Compound & Symmetry & System & Method & Remark & Result & observed \\
\hline
CrSi & Pm-3m & - & HSE06 & - & computed Eg 0.00 eV & CrSi (P213): band gap = 0 eV (metallic, no gap) \\
CSe2 & Cmce & - & r2SCAN+D3(BJ) & - & volume per atom 28.9 A^3/atom & - \\
AuBr6Se2 & #2 & - & r2SCAN+D3(BJ) & - & density of states within about 0.2 eV of the Fermi energy 0.340 states/eV per atom & - \\
CoFe intermetallic & #51 & - & HSE06 & not the ground state & density of states within about 0.2 eV of the Fermi energy 0.389 states/eV per atom; electron spin polarization in an energy window around EF -52.02 %; largest atomic spin magnetic moment 2.987 Bohr magnetons & Fe0.5Co0.5 (alloy): ordered moment = 2.9 μB (for Fe, neutron diffraction) \\
ZrCu4Ga & F-43m & - & HSE06 & - & volume per atom 14.0 A^3/atom & - \\
Mo5Ag2 & C2/m & - & r2SCAN & - & average Ag-site bond length (12 nearest neighbors) 2.844 Å & - \\
Hg5S2Te4Zn & #8 & - & PET-OMat-S (machine-learned potential) & - & lowest optical-branch frequency at the BZ center (negative for an imaginary mode) 16.08 1/cm & - \\
cubic perovskite NbO3Sr & - & - & MS0 & - & volume per atom 13.2 A^3/atom & NbO3Sr (Pnma): volume = 13.07 Å³/atom (diffraction) \\
WNi7 intermetallic & #225 & - & PBEsol+SOC & - & computed Eg 0.00 eV & - \\
InCdBi intermetallic & #62 & - & TM & doubtful: it includes the strain energy of another functional's geometry & ΔEf 0.07 eV atom⁻¹ & - \\
Ca2Nb2O7 (calcium pyroniobate) & #12 & +2% (001) biaxial strain, out-of-plane dimension fixed & r2SCAN & - & orientationally averaged effective hole mass (harmonic average) 2.355 mₑ; average in-plane normal stress (+ tensile, − compressive) 3.867 GPa & - \\
As3B6InN4 & #44 & at the lattice parameters of InB6N4P3 & PBEsol & - & density of states within about 0.4 eV of the Fermi energy 0.105 states/eV per atom & - \\
P3Se4 & #166 & - & SOGGA & doubtful: it includes the strain energy of another functional's geometry & ΔEf 0.09 eV atom⁻¹ & - \\
Hf3TiFe8 intermetallic & #160 & under biaxial strain of -0.75% in the (10-10) plane & PET-OMat-S (machine-learned potential) & - & volume per atom 13.6 A^3/atom & - \\
AsBGaN & #25 & - & r2SCAN & - & ρ 5.177 g cm⁻³; average nearest-neighbour interatomic distance 1.826 Å; cell parameter a 2.585 Å; b-axis length 3.478 Å; length of lattice vector c 6.047 Å; average N-site bond length (4 nearest neighbors) 1.807 Å & - \\
C2H6O6 & #14 & 3 GPa & rVV10 & - & volume per atom 7.5 A^3/atom & C2H6O6 (P21/c) at ambient pressure: volume = 8.73 Å³/atom (100 K, diffraction) \\
Cu4Ge2SSe4Te & #8 & under biaxial strain of -3% in the (010) plane & PET-OMat-S (machine-learned potential) & - & energy relative to the unstrained structure 12.93 meV/atom; average in-plane normal stress (+ tensile, − compressive) -3.039 GPa & - \\
CoPt2Cu5 intermetallic & #139 & - & PBEsol & - & ΔEf 0.02 eV atom⁻¹ & - \\
MoRh6Ga intermetallic & #123 & -1.2% [100] uniaxial strain & r2SCAN & - & length of lattice vector c 3.824 Å; ρ 11.78 g cm⁻³; average nearest-neighbour interatomic distance 2.657 Å; shortest Rh–neighbor distance in the first coordination shell 2.644 Å; longest Rh bond length in the first coordination shell 2.738 Å; average lateral strain 0.303 % & - \\
Al8N2P4SbAs & Amm2 & - & PBEsol & - & density of states within about 0.4 eV of the Fermi energy 0.075 states/eV per atom & - \\
MgSe7TeZn7 & #156 & - & r2SCAN & - & computed minimum direct band gap 1.040 eV & - \\
AlGaSnBi2 intermetallic & #131 & - & AM05 & - & volume per atom 25.8 A^3/atom & - \\
MoWFe2As4 & Pm & - & r2SCAN & - & density of states within about 0.2 eV of the Fermi energy 0.473 states/eV per atom; electron spin polarization in an energy window around EF -24.07 %; largest atomic spin magnetic moment 2.551 Bohr magnetons & - \\
Bi2O6Te & #64 & -1% [010] uniaxial strain & HSE06 & - & computed minimum direct band gap 2.788 eV & - \\
Ba3Ge3Pb2SnSr3 & #5 & - & SevenNet-0 (machine-learned potential) & - & ΔEf -0.61 eV atom⁻¹ & - \\
AsSbSc2 & #166 & +1.5% (10-10) biaxial strain, out-of-plane dimension fixed & PBEsol & - & density of states within about 0.2 eV of the Fermi energy 0.204 states/eV per atom; Fermi-surface average of vF 6.430 10⁵ m/s; energy relative to the unstrained structure 5.554 meV/atom; average in-plane normal stress (+ tensile, − compressive) 2.680 GPa & - \\
Ga2SSb2Se5 & #8 & +0.75% [001] uniaxial strain & HSE06+D3 & - & cell parameter a 19.98 Å; b-axis length 3.719 Å; length of lattice vector c 6.937 Å; ρ 5.454 g cm⁻³; average nearest-neighbour interatomic distance 2.576 Å; shortest Ga–neighbor distance in the first coordination shell 2.469 Å & - \\
Cs2K2PSb3Zn4 & #8 & +0.8% [001] uniaxial strain & PBEsol & - & energy relative to the unstrained structure 0.414 meV/atom; uniaxial stress (tension positive) 0.581 GPa & - \\
RhAu4 & Immm & - & PBEsol & - & ΔEf 0.10 eV atom⁻¹ & - \\
gadolinium scandium silicide (GdScSi) & #139 & under biaxial strain of +4.5% in the (001) plane & MGGAC & - & net magnetic moment μ 2.66 μ_B/atom & - \\
delafossite copper indium oxide & - & [0001], [11-20] shear strain component = +3.38% & r2SCAN+rVV10 & - & average electron effective mass 0.51 mₑ & - \\
Ir2PtPd intermetallic & #123 & - & r2SCAN & - & ρ 19.50 g cm⁻³; average nearest-neighbour interatomic distance 2.736 Å; cell parameter a 2.754 Å; length of lattice vector c 7.702 Å; average Pd-site bond length (12 nearest neighbors) 2.748 Å & - \\